* ScInBiO2 in No. 107, under biaxial strain of +2.4% in the (001) plane: DFT (PBEsol) volume 18.5 Å³ per atom
* CaMg3Ge8 in R-3m: DFT (r2SCAN) volume 21.6 Å³ per atom
* ordered Cd0.5Zn0.5Sn0.5Ge0.5O2 in No. 6: DFT (r2SCAN) volume 14.5 Å³ per atom
* ZrNi2 in No. 227: DFT (PBEsol) volume 13.5 Å³ per atom [experiment: volume 13.78 Å³/atom (diffraction)]
* Li3ReO4 in No. 121, under 10 GPa pressure: SevenNet-l3i5 (machine-learned potential) volume 9.8 Å³ per atom
* Ba2ZrPdO6 in No. 225: mBEEF volume 13.8 Å³ per atom
* Pt7Ni2 in No. 162, under 5 GPa pressure: PET-OMat-S (machine-learned potential) volume 14.4 Å³ per atom
* LaAlCO in No. 186: DFT (PBEsol) volume 15.1 Å³ per atom
* Au4H4SeS3 in No. 8: rVV10 volume 19.3 Å³ per atom
* SrCoSi6 in No. 123: DFT (LDA) volume 15.8 Å³ per atom
* CuYIn in P63/mmc: DFT (LDA) volume 20.2 Å³ per atom
* KLi2P in No. 160: DFT (r2SCAN) volume 23.5 Å³ per atom